cuprite cuprous oxide, biaxially strained by +1.2% in the (110) plane by MACE-MPA-0 (machine-learned potential) (remark: without LO-TO splitting) -> highest-frequency Γ mode without LO–TO splitting 595 cm^-1; vs expt.: unstrained Cu2O (cuprite, Pn-3m): highest zone-centre phonon = 605 cm⁻¹ (single crystal, infrared reflectance with Kramers-Kronig transformation)
ordered Zr0.125Hf0.875Si (Pmmm) by WC (remark: doubtful: it includes the strain energy of another functional's geometry) -> formation energy from the elements -0.52 eV atom⁻¹
Al7Pt3 (Im-3m), biaxially strained by -2% in the (110) plane by LDA -> density 8.015 g/cm3, mean nearest-neighbour distance 2.504 Å, min. Pt–1NN distance 2.492 Å, maximum distance from Pt to its first-shell neighbors 2.761 Å, strain perpendicular to the (110) plane 2.070 %
Mn2BiSbO6 (R3) by PBE -> maximum site-projected spin moment 3.757 μ_B
TaNiSi (F-43m) by PET-OMat-S (machine-learned potential) -> mean atomic volume 15.1 Å³ per atom
AuPtLa2 (Amm2) by PBEsol -> maximum distance from Pt to its first-shell neighbors 3.235 Å
HgCs2GeCl6 (Amm2), [001] axis strained uniaxially by +0.75% by PBEsol -> lattice constant a 10.45 Å, unit-cell parameter b 7.457 Å, unit-cell parameter c 7.560 Å, density 4.240 g/cm3, mean nearest-neighbour distance 2.764 Å, min. Cl–1NN distance 2.389 Å
AlTa3C2 MAX phase by PET-OMAD-S (machine-learned potential) -> mean atomic volume 13.1 Å³ per atom; vs expt.: volume = 13.18 Å³/atom (293 K, diffraction)
WNbO5 (Amm2), cell parameters taken from RuWO5 by PBE -> mean nearest-neighbour distance 1.910 Å, mean distance between the niobium site and the 6 closest atoms 1.999 Å
elpasolite Cs2NaBiF6 (Fm-3m) by PBEsol -> effective mass of electrons 1.53 m₀
molybdenum disulfide (MoS2), free-standing 2D crystal, cell parameters taken from MoSe2 by PBE -> ionization potential (IP) 5.70 eV
Ta2HfSi6 (C222), biaxially strained by +1.6% in the (010) plane by PBE -> N(E) within ~0.2 eV of EF 0.225 states/eV per atom, strain energy Es 10.07 meV per atom, average in-plane stress (tensile positive) 6.509 GPa
Mo3Zr3C2N4 (P-3m1) by r²SCAN -> formation energy from the elements -0.49 eV atom⁻¹
ZnCdCa (Ima2), biaxially strained by -3% in the (001) plane by PBE -> lattice constant a 4.641 Å, unit-cell parameter b 7.775 Å, unit-cell parameter c 7.715 Å, density 5.199 g/cm3, mean nearest-neighbour distance 2.812 Å, min. Cd–1NN distance 2.705 Å
SnC7 (P-43m) by MACE-MPA-0 (machine-learned potential) -> bulk modulus 215 GPa
In2GaNAs2 (Imm2) by PBE -> mean atomic volume 22.4 Å³ per atom